First-principles data

Ru2Ni6Si3Ge in Pm, -1% biaxial strain in the (100) plane by PET-MAD-S 1.6 (machine-learned potential) -> V/N 12 Å³/atom
In6Al2P3As5 in R3m by r2SCAN -> V/N 26 Å³/atom
CBr3F3Ge in C2/m by PET-OMat-S+D3(BJ) (machine-learned potential) -> V/N 25 Å³/atom
Zr2GaC in P63/mmc by PET-MAD-S 1.6 (machine-learned potential) -> V/N 17 Å³/atom
CdHg2S2Se in R3m, -2.25% equibiaxial strain in (0001) by PBEsol -> V/N 26 Å³/atom
PbZn6S7 in R3m by r2SCAN -> V/N 21 Å³/atom
Na3InCl6 in R3, external pressure of 4 GPa by r2SCAN -> V/N 22 Å³/atom
LuAu2 in P6/mmm, +1.2% uniaxial strain along [0001] by PET-OMat-S (machine-learned potential) -> V/N 21 Å³/atom
Hf3Co2Cu3 in P-62m by PBEsol -> V/N 15 Å³/atom
Hf4CB in I41md by r²SCAN+rVV10 -> V/N 17 Å³/atom
Ta2WCo9 in R3m, +1.5% biaxial strain in the (10-10) plane by MACE-MPA-0 (machine-learned potential) -> V/N 12 Å³/atom
KBiSeTe in R3m by PBEsol -> V/N 33 Å³/atom
TaNbNi2Si2 in Pmn21, external pressure of 16 GPa by PBEsol -> V/N 12 Å³/atom
KInP2S7 in C2, external pressure of 0.5 GPa by PBEsol -> V/N 24 Å³/atom; vs expt.: KInP2S7 (C2) at ambient pressure: volume 24.74 Å³/atom (diffraction)
LiRhSe2 in P-3m1, external pressure of 16 GPa by WC -> V/N 15 Å³/atom
PtSCl2 in P-1, -2.4% equibiaxial strain in (100) by r²SCAN+rVV10 -> V/N 22 Å³/atom
Sc4Ag2LiAl in R-3m by HSE06 -> V/N 20 Å³/atom
C8H6O4 in P-1, at 1 GPa by HSE06+D3(BJ) -> V/N 9 Å³/atom; vs expt.: C8H6O4 (P-1) at ambient pressure: volume 9.85 Å³/atom (298 K, diffraction)
Ca2HfTiO6 in I4/m, uniaxially strained by +2.4% along [100] by HSE06 -> V/N 12 Å³/atom
MgCdZnHgTe4 in Pmm2 by PBEsol -> V/N 33 Å³/atom
Sr2IrInO6 in C2/m by r2SCAN -> V/N 13 Å³/atom
In3GaBSb5 in R3m, uniaxially strained by -1% along [0001] by PET-MAD-S 1.6 (machine-learned potential) -> V/N 30 Å³/atom
Fe3Cu5 in P2/m, external pressure of 16 GPa by PBEsol (remark: doubtful) -> V/N 11 Å³/atom
In4AlP3Sb2 in Imm2 by PBEsol -> V/N 28 Å³/atom
KClF6 in R-3m by PBEsol -> V/N 15 Å³/atom
tetradymite-type Bi2Te2Se in R-3m, -0.75% uniaxial strain along [1-100] by GFN1-xTB (tight binding) -> V/N 28 Å³/atom
Co3Ni7 in Amm2 by PET-OMat-S (machine-learned potential) -> V/N 11 Å³/atom
In2S2Te in R3m, -1.5% uniaxial strain along [0001] by rev-vdW-DF2 -> V/N 25 Å³/atom
PtCu4In in P-6m2 by PBEsol -> V/N 14 Å³/atom
Cd3SeTe2 in C2/c by PBEsol -> V/N 26 Å³/atom
USbBi in P4/nmm, +1.2% equibiaxial strain in (001) by PBEsol -> V/N 28 Å³/atom
Re4Fe2PtNi3 in P4mm by PBEsol -> V/N 13 Å³/atom